We ran PBEsol, from the optical spectrum on Nb8HfC8 (P-31m, no. 162) (wavelength: 633, thickness: 10) and found that its ω_p,intra is 2.70 eV.

We ran isotropic Eliashberg theory in r2SCAN on CuPdNa2H6 (Fm-3m, no. 225) and found that its superconducting critical temperature T_c (isotropic Migdal–Eliashberg, r2SCAN) is 4.1 K.

When KTlCl2 (P4/nmm) is calculated with hybrid DFT (HSE06), the calculated band gap E_g is 3.8 eV.

Measurements on AlCuTe2 (chalcopyrite, I-42d) find a density of 5.5 g/cm³. When AlCuTe2 (P-4m2, no. 115) is calculated with DFT (r2SCAN), the ρ_calc is 5.24 g/cm³ and the atomization energy per atom is 3.42 eV per atom.

When TiNiBa2O6 (R-3m, no. 166) is calculated with r2SCAN+rVV10, the calculated band gap E_g is 1.2 eV.

We ran DFT (r2SCAN) on HfLuN2 (I41/amd, no. 141) and found that its calculated band gap E_g is 0.0 eV.

When KP4O6Cl (P6/mmm, no. 191) is calculated with rev-vdW-DF2, the E_f is -1.7 eV per atom.

We ran r2SCAN+rVV10 on YBr4O3Cl (Pc, no. 7) and found that its volume per atom is 23 Å³ per atom.

When CuLa2KTeS3 (Cmcm, no. 63) (element: Cu) is calculated with a learned potential, harmonic, on a structure that the potential relaxed and DFT didn't, the wavenumber of the lowest-lying q = 0 optical phonon computed with an ML potential (negative for an unstable mode) is 32 cm-1, the highest Γ-point phonon frequency without LO-TO splitting (machine-learning potential) is 332 cm-1, the MLIP-predicted frequency of the softest cell-doubling mode (negative for an unstable mode) is 22 cm-1, the MLIP minimum phonon frequency ω_min (negative if imaginary, otherwise 0) is 0 cm-1, the phonon ω_max (MLIP) is 341 cm-1 and the average phonon frequency from a machine-learning interatomic potential is 145 cm-1.

When TlPd (P6/mmm, no. 191) is calculated with DFT-PBEsol, the phonon-limited resistivity along the most conductive direction at 300 K is 6.09 μΩ cm, the ratio of the largest to the smallest principal resistivity is 6.06, the resistivity due to phonon scattering at 77 K, calculated with Ziman's formula is 2.94 μΩ cm, the phonon-limited (1/ρ)(dρ/dT) at T = 300 K is 0.343 % per K, the Drude relaxation time at 300 K is 12.8 fs and the PBEsol plasma energy is 5.28 eV.

When Ag2Te3 (C2, no. 5) is calculated with r2SCAN+rVV10, the net spin moment is 0.0 Bohr magnetons per atom.

When CdRh3Ba2 (R-3m, no. 166) is calculated with PBEsol with the coupling to phonons, the Sommerfeld coefficient is 11.47 mJ/(mol K²).

When K2Li2Be3F10 (P2/c) is calculated with r2SCAN+rVV10, the net spin moment is 0.0 Bohr magnetons per atom.

When CuTlTe (P213, no. 198) is calculated with DFT (r2SCAN), the volume per atom is 28 Å³ per atom.

We ran DFT (r2SCAN) on MoVS3 (P21/m, no. 11) and found that its ρ_calc is 4.78 g/cm³ and its atomization energy per atom is 4.84 eV per atom.

As measured, SnS (Pnma) has a volume of 24.19 Å³/atom (diffraction). When SnS (R3m, no. 160) is calculated with r2SCAN+rVV10, the volume per atom is 25 Å³ per atom.

When AlInS3 (Cc, no. 9) is calculated with HSE06+D3, the E_f is -0.9 eV per atom.

When Mn2TiS6 (P-3m1) is calculated with r2SCAN+rVV10 (remark: the magnetic order is undecided), the largest local moment is 3.02 μ_B, the saturation magnetic polarisation J_s is 0.42 T and the energy gain of the FM state over the most stable alternative spin configuration is 0.0 meV per magnetic atom.

We ran vdW-DF-cx on Tl2AsF5 (Fmm2, no. 42) and found that its net spin moment is 0.0 Bohr magnetons per atom.

We ran DFT (r2SCAN) on Sr2Pt3O8 (C2/m) and found that its ρ_calc is 8.02 g/cm³ and its atomization energy per atom is 4.83 eV per atom.

When orthorhombic MgGeN2 (Pna21) is calculated with r2SCAN, averaged at 300 K, the average effective mass of holes is 1.09 mₑ.

When K3NaBe2F8 (P-3m1) is calculated with r2SCAN, of the electrons alone, at long wavelengths, the index of refraction (n) is 1.375 and the birefringence δ is 0.007.

When Na3H(CN2) (P63/mmc) is calculated with hybrid DFT (HSE06), the net spin moment is 0.0 Bohr magnetons per atom.

When UTeO6 (R-3) is calculated with DFT (r2SCAN), the E_f is -2.1 eV per atom.